Crystal  Space group  System  Theory  Atomic volume [Å³ per atom]  experiment
rhombohedral NiCo2RuSi4  R-3m  -3.6% [11-20] uniaxial strain  DFT-PBE  11.3  -
orthorhombic WReMoNbS8  Pmm2  -2% equibiaxial strain in (010)  PBE+D3(BJ)  16.6  -
tetragonal In2Pb3O5F2  I4/mmm  -  DFT-PBEsol  15.6  -
MgCd3Zn3Se7  R3m  -  DFT-PBEsol  25.4  -
hexagonal CuCo  P-6m2  -  DFT-PBE  11.5  -
Ba2N  R-3m  -  r²SCAN+D3(BJ)  34.7  volume = 35.03 Å³/atom (293 K, diffraction)
AlTa3C2 MAX phase  -  -  PET-OMat-S (machine-learned potential)  13.4  volume = 13.32 Å³/atom (293 K, diffraction)
Be2ZnCdO4  Pm  -1% uniaxial strain along [100]  MACE-MPA-0 (machine-learned potential)  10.1  -
RhCo2Ni  P3m1  -  DFT-PBE  11.9  -
orthorhombic SnGeSe2  Pmn21  -2.25% equibiaxial strain in (010)  rev-vdW-DF2  24.5  -
monoclinic CoFe5Mn  Cm  +1.5% equibiaxial strain in (100)  MEAM (force field)  12.0  -
L10 CuNi  P4/mmm  +1% uniaxial strain along [100]  PET-MAD-S 1.6 (machine-learned potential)  10.9  -